Calculated properties

[HSE06+TS (on r2SCAN+rVV10's structures)] Al₂CS (R-3m), scheme: MBD-FI, parts: layers: HSE06 exfoliation energy E_exf with TS dispersion correction = 29.2 meV/Å²
[r2SCAN+rVV10] Si₂BP (P222₁): bulk modulus B = 122 GPa
[DFT-r2SCAN] ZnRuO₄ (Cmmm): enthalpy of formation = -1.1 eV atom⁻¹
[DFT-r2SCAN] Ag₂BeSiS₄ (Pc), (032) slab (remark: perhaps lowered by a distortion): surface formation energy = 0.4 J m-2
[DFT-r2SCAN] MgNi₂O₃ (I4/mmm): crystal density = 5.78 g/cc, E_hull (compound itself excluded from the hull) = 7 meV/atom, cohesive energy = 5.04 eV atom⁻¹
[DFT-PBEsol] Ni₂ZnGe (Fm-3m): volume = 12 Å^3/atom
[r2SCAN+rVV10] orthorhombic I (Cmce): enthalpy of formation = 0.0 eV atom⁻¹
[DFT-r2SCAN] C54-titanium disilicide: enthalpy of formation = -0.5 eV atom⁻¹ [expt.: formation enthalpy -160 kJ/mol (mass spectrometry)]